Formula & Space group & System & lab value & Theory & Remark & Cell volume per atom [Å3/atom] \\
\hline
Co6HfZr2Si6 & No. 12 & - & - & PBEsol & - & 13.1 \\
pilsenite (Bi4Te3) & - & biaxial ε∥ = +1.5%, (0001) plane & unstrained Bi4Te3 (R-3m): volume = 34.22 Å³/atom (diffraction) & SevenNet-0+D3(BJ) (machine-learned potential) & - & 34.0 \\
ZnSnO2 & No. 107 & - & - & r2SCAN & - & 15.9 \\
In2GaAlP4 & No. 160 & under an applied pressure of 3 GPa & - & r2SCAN+D3(BJ) & - & 21.9 \\
Ga2PAs & Ima2 & - & - & LDA & - & 20.7 \\
wurtzite indium antimonide & - & - & InSb (F-43m): volume = 34.12 Å³/atom (diffraction) & BLYP & - & 39.2 \\
wurtzite gallium phosphide & - & biaxial ε∥ = +1.5%, (0001) plane & unstrained GaP (F-43m): volume = 20.24 Å³/atom (diffraction) & PET-OMat-S (machine-learned potential) & - & 21.4 \\
GeSi7 & Pm & +2.4% uniaxial strain along [001] & - & Tersoff (force field) & - & 20.6 \\
ZrHf2Nb2N5 & No. 160 & - & - & PET-OMAD-S (machine-learned potential) & - & 11.1 \\
alpha-germanium & - & - & volume = 22.63 Å³/atom (298 K, diffraction) & PBEsol & - & 22.8 \\
ScInSi2O7 & No. 5 & - & - & PBE & - & 12.1 \\
AlB2As3 & No. 187 & under an applied pressure of 4 GPa & - & LDA & - & 16.0 \\
NbTa3 & No. 10 & - & - & PET-OMAD-S (machine-learned potential) & - & 17.6 \\
NbP (niobium phosphide) & No. 109 & - & - & AM05 & - & 15.5 \\
Sr3HfVO7 & No. 107 & - & - & CHGNet 0.3.0 (machine-learned potential) & - & 14.1 \\
Sr2VGe2O8 & No. 100 & - & - & PBE+U & - & 15.4 \\
α-cristobalite SiO2 & P41212 & - & volume = 14.36 Å³/atom (301 K, diffraction) & MACE-MPA-0 (machine-learned potential) & - & 15.5 \\
InAl3O6 & Cm & - & - & PBEsol & - & 10.6 \\
Rh3AgB4 & No. 25 & uniaxial strain ∥ [001]: +1% & - & PET-OMAD-S (machine-learned potential) & doubtful: it relaxed to a cell whose proportions differ from the given one's by over 8% & 10.3 \\
CsFe2SiAs & I4mm & +0.5% biaxial strain in the (001) plane & - & PBEsol & - & 20.9 \\
RuFe6 & No. 12 & uniaxial strain ∥ [010]: +1.5% & - & PBEsol & - & 11.5 \\
PdAu2In3 & No. 160 & under an applied pressure of 2 GPa & - & PET-OMat-S (machine-learned potential) & - & 22.5 \\
P4SeS5 & Cm & - & - & LDA & - & 18.3 \\
WSSe & No. 156 & uniaxial strain ∥ [11-20]: -1.5% & - & PET-MAD-S 1.6+D3(BJ) (machine-learned potential) & - & 19.1 \\